Calculated properties

Task: estimate the r²SCAN+rVV10 result for InB<sub>3</sub>P<sub>3</sub>Sb (P3m1).
Answer: calculated E<sub>gap</sub> 0.00 eV

Q: What does DFT-HSE06 give for Ca<sub>3</sub>AlGa<sub>2</sub>Si<sub>2</sub>NbO<sub>14</sub> (C2) (+1% uniaxial strain along [100], other dimensions held)?
A: The calculated E<sub>gap</sub> is 5.41 eV.

Task: estimate the B3PW91 result for ordered Mo<sub>0.5</sub>W<sub>0.5</sub>O<sub>3</sub> (P4/n).
Answer: calculated E<sub>gap</sub> 2.02 eV

Q: What does PBEsol+DMFT give for TiPtZn (Cmcm) (on the lattice of HfPtZn)?
A: The calculated E<sub>gap</sub> is 0.00 eV.

Q: What does DFT-PBEsol give for magnesium cadmium oxide (Mg<sub>6</sub>CdO<sub>7</sub>) (Immm) (on the lattice of Mg6ZnO7)?
A: The calculated E<sub>gap</sub> is 2.75 eV.

Task: estimate the vdW-DF-C09 result for GaAlB<sub>3</sub>N<sub>5</sub> (R3m) (at 10 GPa).
Answer: calculated E<sub>gap</sub> 2.34 eV

Q: What does DFT-HSE06 give for hafnium tin selenide (Hf<sub>5</sub>SnSe<sub>12</sub>) (F222)?
A: The calculated E<sub>gap</sub> is 0.84 eV.

Task: estimate the DFT-PBEsol result for ordered Ga<sub>0.5</sub>Al<sub>0.5</sub>P<sub>0.5</sub>Sb<sub>0.5</sub> (Pmc2<sub>1</sub>).
Answer: calculated E<sub>gap</sub> 0.23 eV

Q: What does MS-PBEl give for BaSrCuAg intermetallic (F-43m)?
A: The calculated E<sub>gap</sub> is 0.00 eV.

Q: What does AM05 give for cesium beryllium antimonide (CsBeSb) (P-6m2)?
A: The calculated E<sub>gap</sub> is 0.67 eV.

Task: estimate the r²SCAN+rVV10 result for AlBNP (Pmc2<sub>1</sub>).
Answer: calculated E<sub>gap</sub> 1.06 eV

Q: What does DFT (LDA) give for Cu2SnS3 (Imm2) (at 12 GPa)?
A: The calculated E<sub>gap</sub> is 0.00 eV.

Q: What does DFT-PBEsol give for Ir<sub>2</sub>SnPb<sub>3</sub> intermetallic (Pn-3m) (+4.5% shear strain between [001] and [110])?
A: The calculated E<sub>gap</sub> is 0.00 eV.

Q: What does DD-r²SCANH give for zinc oxide (ZnO<sub>2</sub>) (Pa-3) (+0.5% biaxial strain in the (110) plane) (remark: doubtful: the k-points may have missed a band edge, or a crossing of bands)?
A: The calculated E<sub>gap</sub> is 5.76 eV.
When ZnO2 (Pa-3) is measured, the band gap is 4.5 eV (nanostructure, optical measurement).

Q: What does WC give for CsCdSb (P63/mmc) (remark: doubtful: the result may owe much to the strain of another method's geometry)?
A: The calculated E<sub>gap</sub> is 0.00 eV.

Q: What does r²SCAN+SOC give for LaCaSi4 (I-4m2)?
A: The calculated E<sub>gap</sub> is 0.00 eV.

Task: estimate the r²SCAN0 result for ZrS2 (R-3m) (+1.5% biaxial strain in the (0001) plane).
Answer: calculated E<sub>gap</sub> 2.53 eV
In the lab, unstrained ZrS2 (phase not stated) shows a band gap of 1.68 eV (single crystal, 298 K, indirect, E perpendicular to c, optical transmission).

Task: estimate the GW (G₀W₀@HSE06) result for double perovskite Sr<sub>2</sub>AlNbO<sub>6</sub>.
Answer: calculated E<sub>gap</sub> 5.36 eV

Q: What does SOGGA11 give for Mg4Zn3HgAs4 (P1) (remark: doubtful: the gap is so narrow that the bands may be crossed or inverted)?
A: The calculated E<sub>gap</sub> is 0.05 eV.

Task: estimate the DFT (LDA) result for sodium lithium selenide (NaLiSe) (P4/nmm).
Answer: calculated E<sub>gap</sub> 2.49 eV

Q: What does DFT-HSE06 give for aluminum niobium carbide (AlNb<sub>2</sub>C<sub>2</sub>) (Immm)?
A: The calculated E<sub>gap</sub> is 0.00 eV.

Q: What does mBEEF give for barium palladium tin silicide (BaPdSnSi<sub>2</sub>) (I4mm)?
A: The calculated E<sub>gap</sub> is 0.00 eV.

Q: What does DFT-HSE06 give for Li<sub>5</sub>PS (P4/mmm) (+1.6% uniaxial strain along [001], other dimensions held)?
A: The calculated E<sub>gap</sub> is 2.03 eV.

Task: estimate the r²SCAN+D3(BJ)-ATM result for titanium gallium oxide (Ti<sub>2</sub>GaO) (R3m).
Answer: calculated E<sub>gap</sub> 0.00 eV